## δ-HfN
DFT (r2SCAN) results
C33: 628 GPa
C44: 127 GPa
C66: 127 GPa
experiment: C44 150 GPa (295 K, neutron scattering)

## Na2MoO4 (Fd-3m)
revTPSS results
a: 9.149 angstrom
experiment: a = 9.12 Å (spinel)

## calcite-type MnCO₃
optB86b-vdW results
C33: 121 GPa
C44: 40.9 GPa
C66: 59.7 GPa
experiment: C33 133 GPa (Brillouin scattering), C44 44.5 GPa (Brillouin scattering), C66 66 GPa (Brillouin scattering)

## R-phase BiFeO₃
optB88-vdW results
remark: in its own antiferromagnetic order
magnetization M: 0.00 μB/atom
experiment: BiFeO3 (perovskite): saturation moment per atom 0.01 μB (in a saturating field, 5 K, weak ferromagnetism of canted antiferromagnet, epitaxial film, SQUID magnetometry)

## Ba₆BiB₃S₁₂ (P2₁/c)
vdW-DF3-opt2 results
calculated minimum vertical gap between the valence and conduction bands: 2.43 eV

## AuSe (C2/m)
r2SCAN+rVV10 results
calculated band gap: 0.00 eV
experiment: band gap 0.6 eV (α, bulk)

## triclinic Ag₂Mo₂O₇
r2SCAN0 results
calculated band gap: 4.37 eV
experiment: band gap 2.63 eV (diffuse reflectance)

## cubic Hf₃N₄
DFT (r2SCAN) results
bulk modulus B0: 216 GPa
experiment: bulk modulus 227 GPa (powder, compression measurements)

## 1T-TiSe2 (P-3m1)
PBEsol, harmonic, on the crystal relaxed again in that results
remark: without LO-TO splitting
maximum zone-center phonon frequency (no LO-TO splitting): 306 cm^-1

## double perovskite Ba₂ZnWO₆
HSEsol results
cell volume per atom: 13.0 A^3/atom
experiment: volume 13.37 Å³/atom (diffraction)

## KTP-type RbTiO(AsO₄)
PBE0 results
calculated band gap: 5.79 eV

## SrMgSnSe4 (Fdd2), on the r2SCAN+rVV10 structure
G₀W₀@HSE06 results
calculated band gap: 3.57 eV
experiment: SrMgSnSe4 (orthorhombic): band gap 1.8 eV

## layered perovskite La₂Ti₂O₇ (P2₁), on the r2SCAN structure
r2SCAN0 results
calculated minimum vertical gap between the valence and conduction bands: 5.56 eV
experiment: band gap 3.8 eV (monoclinic perovskite)

## zinc-blende InAs (F-43m)
r2SCAN+rVV10, at 300 K with vibrations results
cell volume per atom: 28.3 A^3/atom
experiment: volume 27.79 Å³/atom (diffraction)

## matlockite-type BaClF (P4/nmm)
r2SCANh results
calculated minimum vertical gap between the valence and conduction bands: 6.72 eV

## CsYCdSe₃ (Cmcm)
HSE06+D3 results
calculated minimum vertical gap between the valence and conduction bands: 3.19 eV
experiment: optical gap 2.54 eV (for light along the 11.1 Å axis, at an unstated temperature, by optical absorption, on a single crystal)

## beta-brass (CuZn) (Pm-3m)
r2SCAN+D3 results
polycrystalline shear modulus G: 43.8 GPa
aggregate Young's modulus: 119 GPa
isotropic transverse contraction ratio: 0.363
C11: 158 GPa
C12: 140 GPa
C13: 140 GPa
experiment: shear modulus 36.9 GPa (298 K, Hill average of single-crystal elastic constants, ultrasonic), Poisson's ratio 0.356 (298 K, adiabatic, Hill average of single-crystal elastic constants, ultrasonic), C11 129 GPa, C12 110 GPa (B2, single crystal, 298 K); CuZn (bcc): Young's modulus 98.067 GPa (polycrystal)

## KOH (P2₁/c)
r2SCAN0 results
cell volume per atom: 13.4 A^3/atom
experiment: volume 14.04 Å³/atom (diffraction)

## InP
DFT (r2SCAN) results
bulk modulus B0: 67 GPa
experiment: bulk modulus 71 GPa (from measured elastic constants)

## Li2WO4 (R-3)
rVV10 results
cell volume per atom: 13.7 A^3/atom
experiment: volume 13.61 Å³/atom (diffraction)

## Rb4Ge(P2S6)2 (C2/c)
hybrid DFT (HSE06) results
calculated minimum vertical gap between the valence and conduction bands: 3.41 eV

## hexagonal close-packed Tm
DFT (PBE) results
C33: 91.3 GPa
C44: 29.9 GPa
C66: 29.8 GPa
experiment: C33 81.5 GPa (ultrasonic velocities at room temperature), C44 28.2 GPa (ultrasonic velocities at room temperature)

## CdI2-type FeI₂, on the r2SCAN+U+rVV10 structure
PBE0 results
calculated minimum vertical gap between the valence and conduction bands: 3.55 eV

## FeAl (Pm-3m)
rVV10 results
bulk modulus B0: 179 GPa
experiment: bulk modulus 138 GPa (298 K, isothermal)